Calculated properties

tetragonal Ti$_{3}$Ru$_{2}$Zn [#123] by DFT-HSE06 → computed band gap E$_{g}$ 0.00 eV
tetragonal TaTi$_{2}$Al$_{4}$ [#139] by WC → density of states within about 0.2 eV of the Fermi energy 0.561 states/eV per atom
tetragonal Nb$_{5}$Fe [#123], +1.6% biaxial strain in the (001) plane by DFT (LDA) → density of states within about 0.2 eV of the Fermi energy 0.958 states/eV per atom, electron spin polarization in an energy window around E$_{F}$ 0.83 %, largest local magnetic moment (spin contribution) 0.676 μ_B, strain energy 7.855 meV/atom, direction-averaged in-plane stress σ$_{ip}$ (positive for tension) 4.803 GPa
Rb3LuBr4Cl2 [P-1] by HISS → V/N 38.2 Å³ per atom
rhombohedral MnPtO$_{3}$ [#148] by vdW-DF2 → largest local magnetic moment (spin contribution) 4.342 μ_B
PtRu3 [Pm-3m] by DFT-r2SCAN (remark: without LO-TO splitting) → highest Γ-point phonon frequency 187 cm⁻¹
rhombohedral GeI$_{2}$ [#166] by r2SCAN+rVV10 → V/N 35.8 Å³ per atom; vs expt.: GeI2 (P-6m2): volume 32.94 Å³/atom (diffraction)
hexagonal ZnTe [#181], +2.4% biaxial strain in the (11-20) plane, other dimensions held by SevenNet-0+D3(BJ) (machine-learned potential) → strain energy 9.786 meV/atom, direction-averaged in-plane stress σ$_{ip}$ (positive for tension) 2.498 GPa
HfO2 [P42/nmc], +2% uniaxial strain along [110], other dimensions held by DFT-r2SCAN → nearest-neighbor distance averaged over all atoms 2.068 Å, shortest bond length from Hf to its first coordination sphere 2.068 Å, maximum distance from Hf to its first-shell neighbors 2.068 Å
LaPtCu2 [R3m] by DFT-r2SCAN → density of states within about 0.2 eV of the Fermi energy 0.414 states/eV per atom, avg. Fermi velocity v$_{F}$ 4.717 10⁵ m/s
tetragonal Ba$_{2}$CoAgC [#123], at 1.5 GPa by HSE12s+SOC (remark: doubtful: the cells may be in different spin or electronic states, so their differences needn't come from the stated change) → density of states within about 0.2 eV of the Fermi energy 0.539 states/eV per atom
orthorhombic CdGeAsP [#24] by HISS → V/N 23.4 Å³ per atom
tetragonal SbSeO [#139] by MACE-MPA-0 (machine-learned potential) → V/N 20.0 Å³ per atom
tetragonal MoCu$_{2}$ [#123] by DFT-r2SCAN → computed band gap E$_{g}$ 0.00 eV
RbIn2TlSe4 [P-6m2] by TASK → computed minimum direct band gap 2.286 eV
rhombohedral CaZrN$_{2}$ [#166], at 8 GPa by M06-SX → computed minimum direct band gap 2.351 eV
MgZn7S4Se4 [P3m1] by DFT-r2SCAN → formation enthalpy -0.98 eV per atom
tetragonal AuPd [#141] by DFT (LDA) → density of states within about 0.2 eV of the Fermi energy 0.818 states/eV per atom
Fe3GaAl2 [P4/mmm], -1.2% biaxial strain in the (001) plane by DFT-r2SCAN (remark: doubtful: it relaxed to a cell whose proportions differ from the given one's by over 8%) → V/N 12.1 Å³ per atom
cubic K$_{2}$GeH$_{6}$ [#225] by DFT (LDA) → V/N 12.1 Å³ per atom
tetragonal CaSiAs$_{2}$ [#122] by MS-B86bl → hole effective mass m$_{h}$* harmonically averaged over directions 0.309 m₀
BaAuIn3 [I4mm], +2% biaxial strain in the (110) plane by DFT-PBEsol (remark: without LO-TO splitting) → highest Γ-point phonon frequency 144 cm⁻¹
tetragonal TiTa$_{2}$Al$_{2}$ [#127] by mBEEF → density of states within about 0.2 eV of the Fermi energy 0.634 states/eV per atom
rock-salt HfN [Fm-3m], +5.4% shear strain between [001] and [110] by PET-OMAD-S (machine-learned potential) → strain energy 11.68 meV/atom, shearing stress (τ) 5.613 GPa